Simulation summary

| compound | symmetry | case | functional | remark | result | measured |
|---|---|---|---|---|---|---|
| Mg2ZnO3 | P-3m1 | neutral Mg vacancy (site 1 of 3), 48-atom cell | GGA-PBEsol | doubtful: the moment doesn't fit the electron count, so bands are partly filled on this k-mesh | net spin moment of the cell 1.718 μB; largest spin moment on one atom 0.193 μB | - |
| monoclinic ordered Ga₀.₆Al₀.₄P₀.₂As₀.₈ | Cm | neutral phosphorus-on-aluminum antisite (PAl) (next to 1 As and 3 P), 30-atom cell | HSE06@PBE | - | calculated widest gap near the Fermi level 0.674 eV; calculated gap between filled and empty levels 0.674 eV | - |
| Ba2ZrTiO6 | Fm-3m | - | HSE06 hybrid DFT | - | calculated band gap 3.83 eV | Ba2ZrTiO6 (alloy, Pm-3m): band gap 3.3 eV (diffuse reflectance) |
| BaCuGaP2 | I-4m2 | - | GGA-PBE | doubtful | density of states within about 0.4 eV of the Fermi level 0.125 states/eV per atom | - |
| NiAs-type SnCu | P6₃/mmc | (101̄0) facet, 7.1 Å film | GGA-PBEsol | - | work function 4.23 eV | - |
| TiGa₃ | - | (100) film, about 8 Å thick, with Al for the outermost Ga | GGA-PBE | - | work function 4.39 eV | - |
| SiGe | R-3m | (11-20) surface, 7.9 Å film, hydrogen-capped | HSE06@PBE | - | electron affinity 3.11 eV | - |
| trigonal ordered W₀.₅Mo₀.₅S₁.₇₅Te₀.₂₅ | P3m1 | scandium incorporated on the tungsten sublattice (ScW) (next to 6 S), 1 in 6 | PBE+D3(BJ) | - | lattice constant a 3.232 Å; lattice constant c 24.33 Å; mean distance from the doped site to its 6 nearest neighbours 2.522 Å; change in volume per atom 1.461 % | - |
| InGaAl8P10 | Pm | - | PET-OMat-S (machine-learned potential) | - | shear modulus (Hill average) 45.48 GPa; Young's modulus (Hill average) 114.5 GPa; highest zone-centre vibration of the computed cell 462.4 cm⁻¹; energy of mixing from GaAl4P5 and InAl4P5 in the R3m structure -1.040 meV/atom; Poisson's ratio (Hill average) 0.258; Vickers hardness (empirical estimate) 6.868 GPa | - |
| diamond cubic Si | - | (001) facet, 9.6 Å film, hydrogen-capped | DFT-LDA | - | calculated band gap 1.15 eV | bulk Si (diamond cubic, Fd-3m): band gap 1.1 eV |
| rhombohedral Ti₂CN | R3̄m | (112̄0) facet, 6.0 Å film | r2SCAN meta-GGA | - | work function 3.51 eV | - |
| hexagonal Ta₂CSe | P6̄m2 | (112̄0) facet, 6.4 Å film | GGA-PBE | - | calculated band gap 0.00 eV | - |
| hcp Re | - | - | r2SCAN+SOC | - | density of states within about 0.2 eV of the Fermi level 0.702 states/eV per atom | - |
| α-GeSe | Pnma | sheet, 2 layers | rev-vdW-DF2 | - | ionization potential 4.73 eV | GeSe (orthorhombic (GeS-type, Pnma)): ionisation energy 5.47 eV (photoemission) |
| orthorhombic WRuO₄ | Cmmm | - | GGA-PBEsol | - | bulk modulus 281 GPa | - |
| orthorhombic ordered VAs₀.₅P₀.₅ | Amm2 | - | optB88-vdW | - | volume 14.6 Å³/atom | - |
| α-MgH₂ | P4₂/mnm | indium incorporated on the magnesium sublattice (InMg), 1 in 16 | HSE06 hybrid DFT | doubtful: the moment doesn't fit the electron count, so bands are partly filled on this k-mesh | calculated widest gap near the Fermi level 3.306 eV; calculated gap between filled and empty levels 0.000 eV; net spin moment of the cell 0.503 μB; largest spin moment on one atom 0.166 μB | - |
| rhombohedral NiClI | R3m | sheet, 1 layer | rev-vdW-DF2 | - | magnetic moment 0.66 μB/atom | - |
| 2H-ZnS | - | (101̄0) facet, 13.1 Å film | r2SCAN meta-GGA | - | electron affinity 3.42 eV | ZnS (cubic, F-43m): electron affinity 3.9 eV (298 K) |
| GeSiN2O | Cm | - | HSE06@PBE | - | calculated widest gap near the Fermi level 5.321 eV; calculated gap between filled and empty levels 5.321 eV | - |
| trigonal SiC | P3m1 | nitrogen incorporated on the carbon sublattice (NC) (site 2 of 5), 1 in 20 | RPBE | doubtful | net spin moment of the cell 0.050 μB; largest spin moment on one atom 0.006 μB | - |
| trigonal HfTaNb₂N₄ | P3m1 | oxygen incorporated on the nitrogen sublattice (ON) (next to 3 Hf and 3 Nb), 1 in 16 | GGA-PBE | doubtful: it includes the strain energy of another functional's geometry | substitution energy -0.89 eV | - |
| TaTiAl8 | P2/m | B substituting for Al (site 1 of 4), 1 in 32 | GGA-PBE | - | substitution energy 1.53 eV | - |
| monoclinic ordered TiSi₀.₅Ge₁.₅ | C2 | (100) facet, 4.3 Å film | r2SCAN meta-GGA | - | work function 4.56 eV | - |
| monoclinic InGaAlN₃ | P2₁ | (001) facet, 9.8 Å film | DFT-LDA | - | electron affinity 4.69 eV | - |
| triclinic ordered Mg₀.₇₅Zn₀.₂₅SiN₂ | P1 | - | GGA-PBEsol | - | lattice constant a 5.004 Å; lattice constant b 5.266 Å; lattice constant c 6.408 Å | - |
| MoP2 | Cmc21 | (010) surface, 22.3 Å film | GGA-PBEsol | - | surface energy 1.57 J/m2 | - |
| tetragonal NiCu₂ | I4/mmm | (001) facet, 15.8 Å film | GGA-PBEsol | - | calculated band gap 0.00 eV | - |
| rhombohedral NiFe | R3̄m | - | GGA-PBE | - | density of states within about 0.2 eV of the Fermi level 0.897 states/eV per atom; mean Fermi velocity 3.520 10⁵ m/s; spin polarisation near the Fermi level -61.79 %; largest spin moment on one atom 2.593 μB | Fe0.5Ni0.5 (alloy, Fm-3m): ordered moment 2.6 μB (for Fe, neutron diffraction and magnetometry) |
| monoclinic ordered CuIn₀.₅Ga₀.₅W₂O₈ | C2 | - | DFT-LDA | - | hole mass (harmonic mean over directions) 1.982 m_e | - |
| monoclinic ordered Hf₀.₁₂₅Zr₀.₈₇₅N | C2/m | neutral zirconium vacancy (VZr) (site 4 of 4), 32-atom cell | GGA-PBE | - | density of states within about 0.4 eV of the Fermi level 0.282 states/eV per atom | - |
| tetragonal BaRu₂P₂ | I4/mmm | - | GGA-PBEsol | - | density of states within about 0.4 eV of the Fermi level 0.340 states/eV per atom | - |